Computed values

## InN, (10-10) film, about 12 Å thick, with Ga for the outermost In
DFT (PBE) results
VBM depth below vacuum: 5.38 eV

## 3R-tungsten disulfide (space group No. 160), 2D slab, N = 2 layers
r2SCAN meta-GGA results
remark: doubtful
VBM depth below vacuum: 5.38 eV
expt.: WS2 (R3m): ionisation energy = 5.74 eV (film, 1 layer)

## Bi2Sb4Se6Te3, S dopant on a Se site (next to 3 Sb) in a sheet, 1/12 substitution
DFT-LDA results
remark: doubtful
VBM depth below vacuum: 5.96 eV

## NaSnN (space group P63mc), (11-20) surface, 6.6 Å film
DFT-LDA results
VBM depth below vacuum: 3.56 eV